DFT-HSE06 gives CePdAs (space group P63/mmc, No. 194) a cell volume per atom of 21.7 Å^3/atom.
DFT-PBEsol gives Rb4SeTe (space group R-3m) (-3.6% biaxial strain in the (11-20) plane) a cell volume per atom of 44.1 Å^3/atom.
DFT-HSE06 gives RbLi2F3 (space group Immm) a cell volume per atom of 12.4 Å^3/atom.
AM05 predicts that CsRbCaCl4 (space group I4mm, No. 107) (-2.4% isotropic strain within the (001) plane) has a cell volume per atom of 33.8 Å^3/atom.
r²SCAN+D3(BJ)-ATM predicts that InGaAsP (space group P-4m2) (-1.5% uniaxial strain along [001]) has a cell volume per atom of 23.8 Å^3/atom.
DFT-r2SCAN gives β1-Cu3Al (space group Fm-3m) a cell volume per atom of 12.1 Å^3/atom.
DFT-PBEsol predicts that Cd3S2Se (space group R3m) has a cell volume per atom of 25.8 Å^3/atom.
vdW-DF3-opt2 predicts that HZO (space group P-4m2, No. 115) (at a pressure of 10 GPa) has a cell volume per atom of 10.7 Å^3/atom.
When Li2O (Fm-3m) is measured, the volume is 8.19 Å³/atom (diffraction). DFT-PBEsol predicts that alpha-lithia has a cell volume per atom of 8.0 Å^3/atom.
In the lab, unstrained AgAlS2 (P3m1) shows a volume of 18.14 Å³/atom (diffraction). DFT-PBEsol predicts that silver aluminium sulfide (space group P3m1, No. 156) (+0.75% isotropic strain within the (11-20) plane) has a cell volume per atom of 18.0 Å^3/atom.
EAM (force field) gives D022 titanium trialuminide (remark: doubtful: it relaxed to a cell whose proportions differ from the given one's by over 8%) a cell volume per atom of 16.7 Å^3/atom.
DFT-r2SCAN gives Lu3CuO6 (space group P-1, No. 2) a cell volume per atom of 12.2 Å^3/atom.
SevenNet-l3i5 (machine-learned potential) gives K4OBrI (space group I4mm, No. 107) a cell volume per atom of 34.4 Å^3/atom.
MACE-MPA-0 (machine-learned potential) predicts that CaTaO3 (space group R3c) has a cell volume per atom of 12.7 Å^3/atom.
DFT-PBEsol gives Sr4Sb2O (space group I4mm, No. 107) (+2% uniaxial strain parallel to [001]) a cell volume per atom of 30.1 Å^3/atom.
vdW-DF-C09 predicts that BaAgAuF6 (space group C2, No. 5) has a cell volume per atom of 16.5 Å^3/atom.